Simulation summary

| crystal | symmetry | system | theory | remark | result | measured |
|---|---|---|---|---|---|---|
| WC-type molybdenum monocarbide | - | [0001], [11$\bar{2}$0] shear strain component = +1.8% | LDA | - | density of states within about 0.2 eV of the Fermi level 0.210 states/eV per atom; mean Fermi velocity 5.791 10⁵ m/s; energy relative to the unstrained cell 2.905 meV/atom; shear stress 5.142 GPa | - |
| TiAlAgTe$_4$ | I$\bar{4}$ | - | PBEsol | - | formation energy -0.29 eV per atom | - |
| C$_{10}$H$_8$ClP$_3$ | P$\bar{1}$ | - | r²SCAN+D3(BJ) | - | hole mass (harmonic mean over directions) 1.903 m_e | - |
| C$_{18}$H$_{16}$N$_4$O$_2$ | P$\bar{1}$ | at 2 gigapascals | r²SCAN+D3(BJ) | - | change in volume -10.40 % | - |
| SnSi$_5$C$_6$ | R3 | - | LDA | - | hole mass (harmonic mean over directions) 0.695 m_e | - |
| NbSeSH | R3m | - | r²SCAN+D3(BJ) | - | mean electron effective mass 0.69 electron masses | - |
| GaZnTi$_6$ | Pm$\bar{3}$ | - | SOGGA | without LO-TO splitting | highest zone-center phonon frequency 339 cm⁻¹ | - |
| Ni$_4$PdCoPt$_2$Si$_4$ | Amm2 | -1% equibiaxial strain in (001) | PBEsol | - | density of states within about 0.4 eV of the Fermi level 0.336 states/eV per atom; energy relative to the unstrained cell 2.498 meV/atom; mean in-plane stress, positive in tension -3.391 GPa | - |
| AgTi | Pm$\bar{3}$m | - | LDA | doubtful | net magnetic moment 0.42 μB per atom | - |
| HgCuF$_5$ | C2/m | - | PBEsol | - | density of states within about 0.2 eV of the Fermi level 0.254 states/eV per atom; spin polarisation near the Fermi level 27.79 %; largest spin moment on one atom 0.605 μB | - |
| GaCd$_2$LiS$_4$ | I$\bar{4}$ | +4.5% biaxial strain in (001), no Poisson relaxation | rev-vdW-DF2 | - | theoretical band gap 1.49 eV | - |
| Xe (xenon) | Fm$\bar{3}$m | - | r²SCAN+D3(BJ) | - | median energy of the optical transitions 10.77 eV | - |
| GaIn$_3$N$_3$Sb | P3m1 | +1% uniaxial strain parallel to [0001] | rev-vdW-DF2 | - | density of states within about 0.2 eV of the Fermi level 0.226 states/eV per atom; energy relative to the unstrained cell 0.217 meV/atom; uniaxial stress, positive in tension 0.518 GPa | - |
| GdNaSe$_2$ | R$\bar{3}$m | - | HSEsol | - | largest spin moment on one atom 6.878 μB | - |
| LiGe$_2$P$_3$ | Cc | - | r²SCAN | - | theoretical band gap 0.80 eV | - |
| SmS2 | Pbcm | - | HSE06+D3(BJ) | - | theoretical band gap 0.00 eV | - |
| Sr2Ta2O7 | Cmc21 | +0.75% uniaxial strain along [010] | HSE06 | - | theoretical band gap 4.38 eV | unstrained Sr2Ta2O7 (Cmcm): band gap 4.6 eV |
| PbGe$_2$Br$_6$ | C2/m | - | rSCAN | - | median energy of the optical transitions 5.353 eV | - |
| C$_2$CuN$_2$Se$_2$ | C2/m | at 0.5 gigapascals | r²SCAN+D3(BJ) | - | lattice constant a 11.97 Å; lattice constant b 3.519 Å; lattice constant c 5.775 Å; density 3.752 g/cm³; mean distance to the nearest neighbour 1.535 Å | - |
| AlCuTi$_2$ | Pmmm | -1.5% equibiaxial strain in (001) | EAM (force field) | doubtful: it relaxed to a cell whose proportions differ from the given one's by over 8% | volume 16.0 Å³ per atom | - |
| Fe2Ni9Sn | P4/mmm | - | HSE06 | - | net magnetic moment 1.14 μB per atom | - |
| Au$_5$Sr | P6/mmm | - | PET-OMat-S (machine-learned potential) | - | volume 21.9 Å³ per atom | volume 21.10 Å³/atom (diffraction) |
| Rh$_3$CoAs$_4$S$_4$ | R3 | - | HSE06 | - | theoretical band gap 1.84 eV | - |
| Ni$_4$NbHf$_2$Ge$_4$ | Immm | - | MACE-MPA-0 (machine-learned potential) | - | lowest optical phonon at the zone centre (negative if imaginary) 74.59 cm⁻¹ | - |
| InZrNbC | P$\bar{3}$m1 | - | PBEsol | - | density of states within about 0.2 eV of the Fermi level 0.324 states/eV per atom; shear modulus (Hill average) 99.04 GPa; Young's modulus (Hill average) 243.4 GPa; elastic constant C11 290.7 GPa; elastic constant C12 78.46 GPa; elastic constant C13 88.08 GPa | - |
| Cu$_2$CaTe$_2$ | P$\bar{3}$m1 | - | SCAN | doubtful | mean electron effective mass 0.41 electron masses | - |
| ordered Al$_{0.5}$In$_{0.5}$Bi$_2$Se$_4$ | P2/m | +1% uniaxial strain parallel to [100] | r²SCAN | - | theoretical band gap 0.00 eV | - |
| Pd$_3$Pt$_4$Fe | I4/mmm | - | r²SCAN-L | - | formation energy -0.13 eV per atom | - |
| GaMnPd$_2$ | Fm$\bar{3}$m | - | rVV10 | - | formation energy -0.38 eV per atom | formation enthalpy -218 kJ/mol (L21) |
| InAgPdPt | Pmmm | - | optPBE-vdW | - | volume 17.3 Å³ per atom | - |
| TiSe2 | R-3m | at 4 GPa | GAM | - | density of states within about 0.2 eV of the Fermi level 0.365 states/eV per atom; mean Fermi velocity 4.134 10⁵ m/s | - |
| IrRbCsCl$_4$Br$_2$ | I$\bar{4}$m2 | - | PBEsol | - | bulk modulus 13 GPa | - |